BEEF-vdW predicts that RbSb (space group P212121) has a cell length a of 7.419 angstrom, a unit-cell parameter b of 7.552 angstrom and a lattice parameter c of 13.164 angstrom. In the lab, RbSb (P212121) shows a = 7.197, b = 7.315, c = 12.815 Å (diffraction, on the paper's own axes).
BLYP predicts that gamma-tungsten oxide (W18O49) has a cell length a of 14.298 angstrom, a unit-cell parameter b of 3.839 angstrom, a lattice parameter c of 18.017 angstrom and an interaxial angle β of 110.62 degrees. When it is measured, a = 18.334, b = 3.786, c = 14.044 Å (diffraction structure determination, on the paper's own axes).
optB88-vdW predicts that rock salt europium telluride (space group Fm-3m) has a cell length a of 6.507 angstrom. Experiment gives it a = 6.598 Å (rock salt, undoped, insulating).
GGA-PBE gives B2 ScPt a cell length a of 3.304 angstrom. Measurements on ScPt (Pm-3m) find a = 3.268 Å.
OFR2 predicts that cubic hafnium(IV) nitride (space group I-43d) has a cell length a of 6.670 angstrom. In the lab, it shows a = 6.701 Å (powder X-ray diffraction).
PBE+U predicts that Bi2Mo3O12 (space group P21/c) has a cell length a of 7.810 angstrom, a unit-cell parameter b of 11.703 angstrom, a lattice parameter c of 12.022 angstrom and an interaxial angle β of 113.13 degrees.
HSE gives B2 LuIr (space group Pm-3m) a cell length a of 3.348 angstrom. Experiment gives it a = 3.33 Å (CsCl type).
r²SCAN+D4 gives tetragonal silver indium sulfide a cell length a of 5.875 angstrom and a lattice parameter c of 11.270 angstrom. When AgInS2 (I-42d) is measured, a = 5.828, c = 11.19 Å (chalcopyrite, 298 K, low-temperature form).
vdW-DF3-opt2 predicts that CuSCN (space group Pbca) has a cell length a of 6.566 angstrom, a unit-cell parameter b of 11.004 angstrom and a lattice parameter c of 7.129 angstrom. In the lab, CuSCN (Pbca) shows a = 6.662, b = 10.994, c = 7.224 Å (diffraction, on the paper's own axes).
r²SCAN+D3 predicts that monoclinic KClO3 (space group P21/m) has a cell length a of 4.617 angstrom, a unit-cell parameter b of 5.531 angstrom, a lattice parameter c of 6.773 angstrom and an interaxial angle β of 107.33 degrees. Experimentally, it has a = 4.657, b = 5.591, c = 7.099 Å (single crystal, single-crystal X-ray diffraction, on the paper's own axes).
MS2 gives ytterbium (space group Fm-3m) a cell length a of 5.056 angstrom. Measurements on it find a = 5.46 Å (fcc, 298 K).
r²SCAN0 gives bcc tantalum a cell length a of 3.303 angstrom. In experiments on it, a = 3.303 Å (cubic).
B3LYP predicts that FeB-type titanium monoboride has a cell length a of 6.127 angstrom, a unit-cell parameter b of 3.043 angstrom and a lattice parameter c of 4.572 angstrom. Experimentally, it has a = 6.12, b = 3.06, c = 4.56 Å (diffraction, on the paper's own axes).
RPBE predicts that monticellite (CaMgSiO4) (space group Pnma) has a cell length a of 11.365 angstrom, a unit-cell parameter b of 6.498 angstrom and a lattice parameter c of 4.916 angstrom. In the lab, it shows a = 11.11, b = 6.389, c = 4.828 Å (diffraction, on the paper's own axes).
SCAN gives BaGa4Se7 (space group Pc) a cell length a of 7.676 angstrom, a unit-cell parameter b of 6.574 angstrom, a lattice parameter c of 14.846 angstrom and an interaxial angle β of 120.97 degrees. Measurements on it find a = 7.625, b = 6.511, c = 14.702 Å (X-ray diffraction, on the paper's own axes).
vdW-DF3-opt2 gives Sr2SnS3F2 (space group Pnma) a cell length a of 5.921 angstrom, a unit-cell parameter b of 18.905 angstrom and a lattice parameter c of 5.905 angstrom. As measured, it has a = 5.936, b = 18.842, c = 5.949 Å (diffraction, on the paper's own axes).